Computed values

PBEsol predicts that SrGa2ZrO6 in R32 has a cell volume per atom of 11.1 Å³ per atom.
PBE predicts that Hf3Zr3O2 in C2 has a cell volume per atom of 17.8 Å³ per atom.
PBE predicts that hexagonal SnGe in P63/mmc has a unit-cell parameter a of 4.100 Å, a lattice parameter c of 6.903 Å, a mass per unit volume of 6.322 g/cc and a mean nearest-neighbour (NN) spacing of 2.930 Å.
HSE06@PBE gives orthorhombic tantalum(V) oxide in Pmm2 (shear strain of +2.25% between the [001] and [100] directions) a theoretical E_g (direct) of 4.474 eV. In experiments on unstrained Ta2O5 (Amm2), the band gap is 4.0 eV (powder, diffuse reflectance).
PBE predicts that orthorhombic CuH2AsO4 in Pna21 (uniaxial strain ∥ [010]: -1.5%) (remark: doubtful) has a cell length b of 8.065 Å.
PET-OMat-S (machine-learned potential) gives cubic TaMnRuAl in F-43m ((001)-plane biaxial strain: -1.5%, cell clamped out of plane) a strain energy of 9.680 meV atom⁻¹ and a ⟨σ_∥⟩ (tension positive) of -7.490 GPa.
PET-OMat-S (machine-learned potential) gives BaPdF4 in I4/mcm (-2.25% biaxial strain in the (110) plane) a strain energy of 4.810 meV atom⁻¹ and a ⟨σ_∥⟩ (tension positive) of -1.964 GPa.
MEAM (force field) gives delta-Pd2Al3 ((11-20) plane strained biaxially by -1.5%) a strain energy of 4.003 meV atom⁻¹ and a ⟨σ_∥⟩ (tension positive) of -2.962 GPa.